| Formula | Symmetry | System | expt. | Functional | Result |
|---|---|---|---|---|---|
| orthorhombic Al2TaO4 | #74 | at the lattice parameters of TaGa2O4 | - | GGA-PBEsol | theoretical energy band gap 0.00 eV |
| tetragonal Mo3V5 | #123 | - | - | OFR2 | density of states N(E) averaged over approximately E_F ± 0.2 eV 1.061 states/eV per atom |
| rhombohedral Pt4GeTe5 | #166 | -1.2% (11-20) biaxial strain | - | GGA-PBEsol | mean atomic volume 21.3 Å3/atom |
| orthorhombic ordered GaAs0.5Sb0.5 | #43 | I-4 atomic arrangement | - | GGA-PBEsol | relative energy vs. I-42d ordering 0.000 meV atom⁻¹ |
| V6RuCo | Pm-3 | - | - | GGA-PBEsol | mean atomic volume 12.6 Å3/atom |
| Pd2NiIn4 | R-3m | - | - | HSE | theoretical energy band gap 0.00 eV |
| cubic IrCuCs2Cl6 | #225 | - | - | MACE-MPA-0 (machine-learned potential) | mean atomic volume 25.8 Å3/atom |
| KZnCl3 | Pm-3m | - | - | GGA-PBEsol | G_Hill 20.01 GPa; aggregate Young's modulus Y (VRH) 51.74 GPa; C11 67.97 GPa; C12 28.45 GPa; C44 20.18 GPa |
| trigonal Sn4CuCoNi2 | #164 | - | - | GGA-PBEsol | lowest ω_opt(Γ) (< 0 if imaginary) 85.94 1/cm |
| KAlO2 | Pbca | -1.6% biaxial strain in the (001) plane | - | GGA-PBEsol | low-frequency dielectric constant 7.8 |
| tetragonal CdPb4S5 | #139 | - | - | GGA-PBEsol | effective mass of electrons 0.24 m_0 |
| monoclinic Nb2PtS6 | #12 | - | - | vdW-DF-C09 | density of states N(E) averaged over approximately E_F ± 0.2 eV 0.154 states/eV per atom |
| NaPb4Ta3O12 | Im-3m | on the lattice of NaBa4Ta3O12 | - | r2SCAN+rVV10 | effective mass of electrons 0.28 m_0 |
| hexagonal PdZrSi | #186 | - | - | PET-OMat-S (machine-learned potential) | formation energy from the elements -0.87 eV/atom |
| chalcopyrite CdGeAs2 | I-42d | at 2 GPa | CdGeAs2 (I-42d) at ambient pressure: band gap 0.57 eV | GW (G0W0 from HSE06) | theoretical smallest valence-to-conduction band gap at the same k-point 0.833 eV |
| orthorhombic TaLu2AlO7 | #63 | - | - | GGA-PBEsol | formation energy from the elements -3.02 eV/atom |